Q: What does DFT-PBEsol give for CsNdS2 [R-3m]?
A: The volume is 29.7 Å³ per atom.

Q: What does DFT (LDA) give for VClBr3 [Pmn21]?
A: The volume is 28.7 Å³ per atom.

Q: What does Stillinger-Weber (force field) give for wurtzite CdTe?
A: The volume is 34.4 Å³ per atom.
Experiment gives CdTe (F-43m) a volume of 34.01 Å³/atom (diffraction).

Task: estimate the DFT-PBEsol result for HfSi4C3Ge2 [Cm].
Answer: volume 14.4 Å³ per atom

Q: What does OFR2 give for CaZnSn [P63mc] (at p = 1.5 GPa)?
A: The volume is 22.3 Å³ per atom.
When CaZnSn (P63mc) at ambient pressure is measured, the volume is 23.86 Å³/atom (diffraction).

Q: What does DFT-HSE06 give for Cu2CdGeSSe3 [Cm] (at p = 2 GPa)?
A: The volume is 21.9 Å³ per atom.

Task: estimate the DFT-PBEsol result for B1 GaN (under biaxial strain of +1.5% in the (110) plane).
Answer: volume 9.6 Å³ per atom
As measured, unstrained GaN (P63mc) has a volume of 11.52 Å³/atom (diffraction).

Task: estimate the Hartree-Fock result for SrMg2BiSb [Cmcm].
Answer: volume 33.2 Å³ per atom